We ran MACE-MPA-0 (machine-learned potential) on Cr₃NbN₄ (P4/mmm) (remark: without LO-TO splitting) and found that its top zone-centre optical mode is 467 cm-1.

When trirutile MgTa₂O₆ (external pressure of 8 GPa) is calculated with GGA-PBEsol, the harmonic mean of the directional hole effective masses is 1.863 mₑ.

When Pb₂ZrHfO₆ (P4/mmm) (fixed Pb₂ZrTiO₆ cell) is calculated with GGA-PBE, the G_Hill is 96.69 GPa, the polycrystalline Young's modulus (Hill) is 252.4 GPa, the elastic tensor component C11 is 343.2 GPa, the elastic tensor component C12 is 200.1 GPa and the elastic tensor component C13 is 115.7 GPa.

We ran r²SCAN on cubic ZrN and found that its mean atomic volume is 12.1 Å³ per atom. In the lab, it shows a volume of 11.99 Å³/atom (diffraction).

We ran HSE06@PBE on RbP₂BiSe₆ (P2₁) and found that its theoretical smallest direct gap is 2.741 eV.

We ran GGA-PBE on Se (Pmma) and found that its mean atomic volume is 25.2 Å³ per atom. In experiments on Se (P21/c), the volume is 30.13 Å³/atom (diffraction).

We ran GGA-PBEsol on ZrTaC2 (P4/mmm) and found that its wavenumber of the lowest-lying optical phonon at the Brillouin zone centre (negative if imaginary) is 195.5 cm-1.

We ran PBE+U on Ba₃VRh₂O₉ (P6₃/mmc) and found that its mean atomic volume is 13.4 Å³ per atom.

We ran PET-OMAD-S (machine-learned potential) on In₂GaTe₃ (P3̄m1) (remark: without LO-TO splitting) and found that its top zone-centre optical mode is 123 cm-1.

We ran r2SCAN+rVV10 on SbNbS₄ (P6̄m2) and found that its electronic DOS in a window of about ±0.2 eV centered on the Fermi energy is 0.700 states/eV per atom.

When Hg₄Te₃Se (P4̄3m) is calculated with LDA, the mean atomic volume is 32.2 Å³ per atom.

When a 2D form of Al₂SeS is calculated with GGA-PBEsol, the harmonic mean of the directional hole effective masses is 2.448 mₑ and the average in-plane Young's modulus Y_2D is 76.43 N/m.